Simulation summary

According to DFT-PBE, MnFe2Ni9 (P4/mmm) has a cell length a of 3.553 Å, a c lattice constant of 10.65 Å, a mass per unit volume of 8.585 g cm⁻³ and a nearest-neighbor distance averaged over all atoms of 2.494 Å. According to DFT-r2SCAN, Pd3Rb2Se4 (Fddd) has a cell length a of 6.402 Å, a lattice parameter b of 11.17 Å, a c lattice constant of 27.59 Å, a mass per unit volume of 5.425 g cm⁻³, a nearest-neighbor distance averaged over all atoms of 2.736 Å and a shortest center-to-vertex distance in the Pd coordination polyhedron of 2.467 Å. In the lab, it shows a = 11.075, b = 27.094, c = 6.355 Å (orthorhombic Fddd, layered kagome, powder XRD, on the paper's own axes).